Simulation summary

Hf2Nb2Mn6GaAl (space group P3m1, No. 156), (01-11) slab / DFT-r2SCAN / surface energy 2.29 J/m2
La2ScAlO6 (space group P21/c) / DFT-HSE06 / theoretical least direct gap 5.93 eV
V3AlN (space group Cmcm, No. 63) / DFT-HSE06 / theoretical band gap 0.00 eV
AgTaS3 (space group P-1, No. 2) / G0W0@r2SCAN (with r2SCAN's spin-orbit coupling added) / theoretical least direct gap by G0W0 with spin-orbit coupling 1.67 eV / theoretical excess of the least direct gap over the band gap by G0W0 with spin-orbit coupling 0.38 eV
Cs4Mn3(AsF6)F9 (space group P21/m, No. 11) / r2SCAN+U / density 4.16 g/cm³ / energy above competing phases 48 meV/atom
BiVO4 (space group C2221) / DFT-r2SCAN / volume 14.1 Å³/atom [experiment: BiVO4 (Pbcn): volume = 13.46 Å³/atom (diffraction)]
Ga5As3P2 (space group Imm2), light: lamp, lifetime: 1, gap: HSE06, bands: semilocal / a photovoltaic cell's simulation (drift-diffusion, with HSE06's gap and AMSET on r2SCAN's bands) / cell efficiency under the lamp 30.8 % / open-circuit voltage under the lamp 0.83 V / short-circuit current per watt under the lamp 472 mA/W / fill factor under the lamp 79 %
VBSeS3 (space group C2/m, No. 12) / r2SCAN+rVV10 (remark: the magnetic order is undecided) / largest atomic moment 1.23 μB / magnetisation 0.00 T / size of the spin polarisation at Fermi level 0.00 % / lead of parallel spins over the best other order 0.0 meV per magnetic atom
Ti3VFe4Sb4 (space group Pm, No. 6) / DFT-r2SCAN / shear modulus 37 GPa / Young's modulus 97 GPa
NiTiSiO5 (space group P-1, No. 2) / r2SCAN+U / formation energy -2.68 eV/atom
CuTiO2 (space group Pmma, No. 51) / r2SCAN+U / formation energy -2.37 eV/atom
La6Fe2Ga (space group Immm) / DFT-r2SCAN / shear modulus 17 GPa / Young's modulus 44 GPa
AuIn2Bi (space group R-3m, No. 166) / r2SCAN+rVV10 / density 9.99 g/cm³ / cohesive energy 3.10 eV/atom / states at Fermi level 0.324 per eV per atom
Li3ScNi2 (space group Pm, No. 6) / DFT-r2SCAN / formation energy -0.21 eV/atom
Ni2ZrCN4 (space group Pmm2) / r2SCAN+rVV10 / volume 14.8 Å³/atom
CuTiMoS4 (space group Imma) / DFT-r2SCAN / density 4.44 g/cm³ / energy above competing phases 83 meV/atom / cohesive energy 4.73 eV/atom / states at Fermi level 0.11 per eV per atom